Calculated properties

- MgZnO2 (P-6m2): revPBE+D3(BJ) (remark: without LO-TO splitting) top optical phonon 522 cm-1
- orthorhombic As1 Li2 P1 Sr2 (Pmm2): PET-MAD-S 1.6 (machine-learned potential) (remark: without LO-TO splitting) top optical phonon 404 cm-1
- R8 elemental silicon (R-3), (0001) in-plane biaxial strain of +2%, no out-of-plane cell relaxation: PET-MAD-S 1.6 (machine-learned potential) (remark: without LO-TO splitting) top optical phonon 447 cm-1; vs measured: unstrained Si (Fd-3m): highest zone-centre phonon 520.9 cm⁻¹ (Raman)
- ZnO (F-43m), -3% uniaxial strain along [111]: DFT-PBEsol (remark: without LO-TO splitting) top optical phonon 395 cm-1; vs measured: ZnO (P63mc): highest zone-centre phonon 552 cm⁻¹ (the silent B1 mode, at 10 K, by inelastic neutron scattering, on a single crystal)
- tetragonal Ni1 Si2 Ti1 (P4/mmm): DFT-PBEsol (remark: without LO-TO splitting) top optical phonon 410 cm-1
- trigonal Hf1 Mo1 N2 (P-3m1): DFT-PBE (remark: without LO-TO splitting) top optical phonon 540 cm-1
- AlCd2 (I4/mmm): MACE-MPA-0 (machine-learned potential) (remark: without LO-TO splitting) top optical phonon 203 cm-1
- rhombohedral FeBr3 (iron tribromide) (R-3), (0001) biaxial strain, ε = -2.4%: rVV10 (remark: without LO-TO splitting) top optical phonon 207 cm-1
- high quartz (silicon(IV) oxide), (0001) in-plane biaxial strain of +1.6%, no out-of-plane cell relaxation: PET-MAD-S 1.6 (machine-learned potential) (remark: without LO-TO splitting) top optical phonon 1115 cm-1; vs measured: unstrained SiO2 (P42/mnm): highest zone-centre phonon 966.2 cm⁻¹ (Raman)
- trigonal Al4 As2 P1 Sb1 (P3m1): DFT-r2SCAN (remark: without LO-TO splitting) top optical phonon 437 cm-1
- orthorhombic O8 Si1 Sn1 Zr2 (Cmm2): SevenNet-0+D3(BJ) (machine-learned potential) (remark: without LO-TO splitting) top optical phonon 791 cm-1
- A-type lanthanum sesquioxide: DFT-PBE (remark: without LO-TO splitting) top optical phonon 427 cm-1; vs measured: highest zone-centre phonon 408 cm⁻¹ (single crystal, Raman spectroscopy)